- As2Se3 in C2/m, +1% uniaxial strain along [010]: r2SCAN+D3(BJ) calculated smallest direct gap 0.775 eV; vs expt.: unstrained As2Se3 (phase not stated): smallest direct gap 2.2 eV (single crystal, optical absorption and photoconduction)
- AgTl2Sb in Amm2: DFT-LDA (remark: doubtful: it includes the strain energy of another functional's geometry) energy of formation 0.13 eV/atom
- RuPtAl2 in Fmm2: PET-MAD-S 1.6 (machine-learned potential) energy of formation -0.98 eV/atom
- SrHOF in P63mc, +4.5% shear strain between [1-100] and [11-20]: GGA-PBEsol (remark: doubtful: two programs disagree under PBEsol) hole mass (harmonic mean over directions) 6.304 m_e
- CO2 in P42/mnm: PBEsol+D3(BJ) volume 13.9 Å³/atom; vs expt.: CO2 (Pa-3): volume 14.82 Å³/atom (150 K, diffraction)
- ZnAu5Na in I-4m2: MACE-MPA-0 (machine-learned potential) bulk modulus 88 GPa
- melilite-type CuBa2Ge2O7: GGA-PBEsol volume 16.1 Å³/atom
- Pb2Mg2P3As in C2: DFT-LDA energy of formation -0.06 eV/atom
- LaYSbBi in R3m: GGA-PBEsol density of states within about 0.2 eV of the Fermi level 0.164 states/eV per atom, mean Fermi velocity 6.056 10⁵ m/s
- TiSc4Se3 in Cmmm: optB88-vdW (remark: not the ground state) net moment 0.38 μB/atom
- face-centered cubic gold: GGA-PBEsol density of states within about 0.2 eV of the Fermi level 0.284 states/eV per atom, mean Fermi velocity 13.38 10⁵ m/s, shear modulus (Hill average) 23.72 GPa, Young's modulus (Hill average) 68.10 GPa, elastic constant C11 192.8 GPa, elastic constant C12 166.4 GPa; vs expt.: shear modulus 27 GPa (fcc), Young's modulus 78 GPa (293 K), C11 192.3 GPa (single crystal, 300 K, adiabatic), C12 157 GPa (fcc)
- HfZrW2C4 in P2/m: HSE06 hybrid DFT density of states within about 0.2 eV of the Fermi level 0.219 states/eV per atom
- Bi4Ag2Au in C2/m, on the lattice of AuAg2Sn4: HSE12s calculated band gap 0.00 eV
- MgNa2Cl2Br2 in Cmmm: vdW-DF2 (remark: doubtful) hole mass (harmonic mean over directions) 1.477 m_e
- HgCdCu4Cl8 in Amm2: PET-OMat-S (machine-learned potential) energy of formation -0.73 eV/atom
- Sc2PtAl4Pb2 in I4/mmm: SevenNet-0 (machine-learned potential) energy of formation -0.56 eV/atom
- Pt4NiGa in Cmmm, spins alternating (001) planes: GGA-PBEsol net moment 0.00 μB/atom
- Y2SSe2 in R3m: SevenNet-l3i5+D3(BJ) (machine-learned potential) lowest optical phonon at the zone centre (negative if imaginary) 58.05 cm⁻¹
- tungsten tetrabromide oxide in I4: HSE06 hybrid DFT calculated band gap 1.80 eV
- spinel zinc gallium oxide in Fd-3m: PBEsol+D3(BJ) mean electron mass 0.23 m_e
- AuBaP in I-4m2: HSE06 hybrid DFT elastic constant C33 129.2 GPa, elastic constant C44 25.39 GPa, Poisson's ratio (Hill average) 0.284, longitudinal speed of sound in a polycrystal 3.600 km/s, transverse speed of sound in a polycrystal 1.976 km/s, elastic Debye temperature 222.2 K
- RhKGeS4 in Imma, on the lattice of AgRhGeS4: r2SCAN meta-GGA onset of strong absorption (10 per μm) 2.082 eV, reflectance at 589 nm 34.40 %, refractive index at 589 nm 3.765, extinction coefficient at 589 nm 0.502, refractive index at 193 nm 2.183, extinction coefficient at 193 nm 1.697
- PbH3Br in Cmc21, at 7.5 GPa: r2SCAN-L calculated band gap 2.96 eV
- GeRhF6 in R-3: r2SCAN meta-GGA density of states within about 0.2 eV of the Fermi level 0.454 states/eV per atom, spin polarisation near the Fermi level 100 %, largest spin moment on one atom 0.876 μB